Calculated properties

According to r²SCAN+D3(BJ), CdInGaSe2Te2 (space group C2) has a mean electronic relative permittivity of 7.476 and a long-wavelength refractive index (mean over directions) of 2.734. At the LDA level, InAs (space group P4/nmm) shows a mean Fermi velocity of 4.520 10⁵ m/s. According to OFR2, tetragonal silicon diselenide (SiSe<sub>2</sub>) (space group No. 122) ((001) biaxial strain, ε = +2.4%) has a calculated smallest direct gap of 2.678 eV. At the LAK level, cubic RhLiCu<sub>4</sub> (space group No. 216) shows a calculated band gap of 0.0 eV. According to PBEsol+SOC, La6MnZnN2 (space group I4/mmm) has a density of states within about 0.4 eV of the Fermi level of 0.952 states/eV per atom, a largest spin moment on one atom of 3.507 μB and a largest orbital moment on one atom, in size of 0.012 μB. According to PBEsol, monoclinic zinc metavanadate (ZnV<sub>2</sub>O<sub>6</sub>) (space group No. 5) ((100) biaxial strain, ε = +0.75%) (remark: without LO-TO splitting) has a highest zone-center phonon of 989 cm⁻¹. When unstrained ZnV2O6 (C2/m) is measured, the highest zone-centre phonon is 914 cm⁻¹ (powder, Raman). At the LDA level, cubic IrPS (space group No. 198) shows a calculated band gap of 1.7 eV. At the CAM-B3LYP+SOC level, rhombohedral InAl<sub>3</sub>PSb<sub>3</sub> (space group No. 160) shows a volume of 28 Å³ per atom. According to PBEsol, tetragonal TiTaC (space group No. 109) has a volume of 13 Å³ per atom. According to vdW-DF-C09, orthorhombic germanium monotelluride (GeTe) (space group No. 36) (with the lattice vectors of SiTe) has a density of states within about 0.2 eV of the Fermi level of 0.220 states/eV per atom and a mean Fermi velocity of 3.195 10⁵ m/s. At the r²SCAN level, Pb4SnSe2Te3 (space group R3m) (remark: doubtful) shows an electron effective mass of 0.15 electron masses. At the r²SCAN level, rhombohedral Ga<sub>3</sub>Al<sub>5</sub>P<sub>8</sub> (space group No. 160) (remark: without LO-TO splitting) shows a highest zone-center phonon of 484 cm⁻¹. According to HSE06, SnSi5C6 (space group Pmm2) has a calculated band gap of 1.7 eV. At the r²SCAN level, PdAuSn4 (space group P4/mmm) shows a phonon-limited resistivity at 300 K of 17 μΩ cm. According to SevenNet-l3i5 (machine-learned potential), rhombohedral Zn<sub>3</sub>Mg<sub>2</sub>STe<sub>4</sub> (space group No. 160) (with the lattice vectors of Cd<sub>3</sub>Mg<sub>2</sub>STe<sub>4</sub>) has a lowest optical phonon at the zone centre (negative if imaginary) of -61.16 cm⁻¹. At the PBEsol+DMFT level, monoclinic ruthenium monosilicide (RuSi) (space group No. 14) shows a largest lasting moment of a d shell in the paramagnet of 0.095 μB, a largest instantaneous moment of a d shell of 1.438 μB and a mass enhancement of the quasiparticles of 1.126.